Calculated properties

Q: What does r²SCAN+rVV10 give for Pr3AlN (Pm-3m)?
A: The incompressibility is 80 GPa.

Q: What does DFT-HSE06 give for CoFeSi2 (P21, monoclinic)?
A: The calculated band gap is 0.00 eV.

Q: What does r²SCAN+rVV10 give for the (100) surface of InRu2Y3 (Cmcm, orthorhombic)?
A: The E_surf is 1.47 J/m2.

Task: estimate the r²SCAN+rVV10 result for MoHg3Mg8SbTe11 (P1, triclinic).
Answer: mean atomic volume 33.5 Å3/atom

Task: estimate the DFT-r2SCAN result for Ni5Fe14Ge10 (Amm2, orthorhombic) (remark: the magnetic order is undecided).
Answer: largest site-resolved magnetic moment 2.83 Bohr magnetons, saturation magnetic polarisation J_s 0.50 T, magnitude of the spin polarisation of the Fermi-level density of states 13 % and energy by which FM order is favored over the best competing order -1 meV per magnetic atom

Q: What does r²SCAN+U give for Nb2NiO6 (P42/mnm, tetragonal)?
A: The net spin moment is 0.00 μ_B/atom.

Q: What does DFT-r2SCAN give for TlB3O5 (C2/c, monoclinic)?
A: The theoretical density is 5.37 g cm⁻³, the energy relative to competing phases is -4 meV atom⁻¹ and the atomisation energy per atom is 6.21 eV atom⁻¹.

Q: What does DFT-r2SCAN give for Mg3LuCaLiN4 (Pm, monoclinic)?
A: The ΔH_f is -1.09 eV atom⁻¹.

Q: What does DFT-r2SCAN give for TcSn4Ti14CeO40 (P-1, triclinic)?
A: The theoretical density is 5.06 g cm⁻³, the energy relative to competing phases is 50 meV atom⁻¹ and the atomisation energy per atom is 6.30 eV atom⁻¹.

Q: What does DFT-r2SCAN give for Al10Mg3Gd12Si6O48 (R-3, rhombohedral) (remark: the magnetic order is undecided)?
A: The net spin moment is 0.00 μ_B/atom.

Q: What does the study of doping limits (r²SCAN+rVV10, against HSE06's band edges) give for CdNa2Se2 (Ibam, orthorhombic)?
A: The depth of the n-type pinning level below the bottom of the conduction band is 0.41 eV.

Task: estimate the DFT-r2SCAN result for the (30-34) surface of Pt3IrSi2 (P-62m, hexagonal).
Answer: E_surf 1.65 J/m2

Task: estimate the DFT-r2SCAN result for W5Ge3 (I4/mcm, tetragonal).
Answer: modulus of elasticity in shear 97 GPa and Young's modulus E 259 GPa

Q: What does DFT-r2SCAN give for the (102) surface of SrIrAl4 (Pmma)?
A: The electron work function is 3.37 eV.

Task: estimate the r²SCAN+U result for Ti2Cr2O7 (Pc, monoclinic).
Answer: net spin moment 0.14 μ_B/atom

Q: What does the study of doping limits (r²SCAN+rVV10, against HSE06's band edges) give for VCuCs2Se4 (Fddd, orthorhombic)?
A: The E_F − E_V at the p-type doping limit is -0.59 eV and the depth of the n-type pinning level below the bottom of the conduction band is -0.26 eV.

Task: estimate the r²SCAN+rVV10 result for Ga4Cu3Se8 (P-4, tetragonal).
Answer: modulus of elasticity in shear 25 GPa and Young's modulus E 66 GPa

Measurements on HgSe (F-43m) find a volume of 28.15 Å³/atom (diffraction).
Q: What does r²SCAN+rVV10 give for zinc-blende HgSe?
A: The mean atomic volume is 29.0 Å3/atom.

Task: estimate the r²SCAN+rVV10 result for the (0001) surface of InSiSe3 (P-31m, trigonal).
Answer: E_surf 0.14 J/m2

Q: What does PBEsol, with faces that a learned potential relaxed and DFT didn't give for Cu4LiSb (F-43m, cubic) (face: (1 0 0))?
A: The nanoparticle formation energy ΔE_f at a size of 5 nm, using slab models relaxed only with a machine-learned interatomic potential is 0.019 eV atom⁻¹.

Task: estimate the DFT-r2SCAN result for Bi2HgO2SeS (Pmm2).
Answer: ΔH_f -0.80 eV atom⁻¹

Task: estimate the HSE06 with spin-orbit coupling result for Li3Na3Sb2 (P-3m1, trigonal).
Answer: E_g,dir − E_g (HSE06+SOC) 0.09 eV and SOC-induced band gap narrowing (HSE06) 0.20 eV

Q: What does DFT-r2SCAN give for ZnMg2O3 (I4/mmm, tetragonal)?
A: The energy separation to the next conduction band at the CBM is 4.70 eV, the minimum VB1–VB2 splitting over states near the VBM is 0.46 eV, the m_h* along the lightest direction is 0.59 m₀, the absolute VBM offset between spin channels is 0.00 eV and the splitting between the top two valence bands at the VBM is 0.65 eV.

Q: What does DFT-HSE06 give for AlSi29C29N (P31m, trigonal)?
A: The calculated band gap is 2.38 eV.